1. NaCuBeSnS<sub>4</sub> (#82): r²SCANh theoretical direct gap E<sub>g</sub>^dir 2.49 eV, ρ 3.47 g cm⁻³, signed distance to the hull of all other phases (positive above) 75 meV atom⁻¹
2. Si<sub>2</sub>BP (#122): HSE06 hybrid DFT theoretical direct gap E<sub>g</sub>^dir 0.94 eV
3. La<sub>2</sub>SnO (#122): HSE06 hybrid DFT theoretical direct gap E<sub>g</sub>^dir 0.35 eV, theoretical band gap including spin-orbit coupling 0.00 eV
4. InAlO<sub>3</sub> (#161): HSE06 hybrid DFT theoretical direct gap E<sub>g</sub>^dir 4.22 eV, theoretical band gap including spin-orbit coupling 4.22 eV, ρ 6.22 g cm⁻³, signed distance to the hull of all other phases (positive above) 67 meV atom⁻¹
5. Li<sub>2</sub>CaGeO<sub>4</sub> (#121): HSE06 hybrid DFT theoretical direct gap E<sub>g</sub>^dir 6.22 eV
6. GaI (#63): HSE06+D3 theoretical direct gap E<sub>g</sub>^dir 1.74 eV, theoretical band gap including spin-orbit coupling 1.65 eV, ρ 5.55 g cm⁻³, signed distance to the hull of all other phases (positive above) 45 meV atom⁻¹
7. CoSbAs (#14): HSE06 hybrid DFT theoretical direct gap E<sub>g</sub>^dir 0.67 eV
8. La<sub>6</sub>Be<sub>3</sub>Sc<sub>4</sub>Si<sub>3</sub>O<sub>24</sub> (#220): HSE06 hybrid DFT theoretical direct gap E<sub>g</sub>^dir 4.59 eV, theoretical band gap including spin-orbit coupling 4.57 eV, ρ 5.14 g cm⁻³, signed distance to the hull of all other phases (positive above) 95 meV atom⁻¹
9. LaLuO<sub>3</sub> (#62): HSE06 hybrid DFT theoretical direct gap E<sub>g</sub>^dir 6.36 eV, ρ 8.19 g cm⁻³, signed distance to the hull of all other phases (positive above) 9 meV atom⁻¹; vs experiment: optical gap 5.6 eV (perovskite)
10. AgZn<sub>2</sub>AlO<sub>4</sub> (#121): HSE06 hybrid DFT theoretical direct gap E<sub>g</sub>^dir 2.43 eV, theoretical band gap including spin-orbit coupling 1.88 eV
11. CsMgAs (#129): HSE06 hybrid DFT theoretical direct gap E<sub>g</sub>^dir 1.90 eV, theoretical band gap including spin-orbit coupling 1.72 eV
12. orthorhombic BeSiN<sub>2</sub>: HSE06 hybrid DFT theoretical direct gap E<sub>g</sub>^dir 6.68 eV
13. Li<sub>2</sub>MgZrO<sub>4</sub> (#44): HSE06 hybrid DFT theoretical direct gap E<sub>g</sub>^dir 5.03 eV, theoretical band gap including spin-orbit coupling 4.78 eV
14. tetragonal Na<sub>3</sub>PO<sub>4</sub>: HSE06 hybrid DFT theoretical direct gap E<sub>g</sub>^dir 6.18 eV
15. Y<sub>2</sub>AlO<sub>4</sub>I (#57): HSE06 hybrid DFT theoretical direct gap E<sub>g</sub>^dir 5.00 eV
16. wurtzite CdTe (P63mc): HSE06 hybrid DFT theoretical direct gap E<sub>g</sub>^dir 1.61 eV; vs experiment: CdTe (P63mc): band gap 1.47 eV (film, UV-Vis absorption)
17. NaBiS2 (C2/m): r²SCAN+rVV10 theoretical direct gap E<sub>g</sub>^dir 1.44 eV; vs experiment: NaBiS2 (alloy, Fm-3m): band gap 1.4 eV (nanostructure, optical absorption)
18. PtSiS (#198): HSE06 hybrid DFT theoretical direct gap E<sub>g</sub>^dir 2.23 eV, theoretical band gap including spin-orbit coupling 1.98 eV
19. Ca2Ge3O8 (C2/m): HSE06 hybrid DFT theoretical direct gap E<sub>g</sub>^dir 5.38 eV, theoretical band gap including spin-orbit coupling 5.06 eV
20. AuTaN2 (P-1): HSE06 hybrid DFT theoretical direct gap E<sub>g</sub>^dir 1.49 eV, theoretical band gap including spin-orbit coupling 1.02 eV
21. InNb<sub>4</sub>Te<sub>4</sub>Se<sub>4</sub> (#160): HSE06 hybrid DFT theoretical direct gap E<sub>g</sub>^dir 1.07 eV
22. CaLuAlO4 (Pnma): HSE06 hybrid DFT theoretical direct gap E<sub>g</sub>^dir 5.78 eV, ρ 5.46 g cm⁻³, signed distance to the hull of all other phases (positive above) -2 meV atom⁻¹
23. Cs<sub>4</sub>Rb<sub>10</sub>Si<sub>4</sub>Te<sub>3</sub>F<sub>24</sub> (#166): HSE06 hybrid DFT theoretical direct gap E<sub>g</sub>^dir 3.18 eV, theoretical band gap including spin-orbit coupling 2.80 eV
24. Cs<sub>8</sub>Pb<sub>7</sub>SnO<sub>12</sub> (#6): HSE06 hybrid DFT theoretical direct gap E<sub>g</sub>^dir 3.13 eV, theoretical band gap including spin-orbit coupling 3.14 eV, ρ 5.76 g cm⁻³, signed distance to the hull of all other phases (positive above) 9 meV atom⁻¹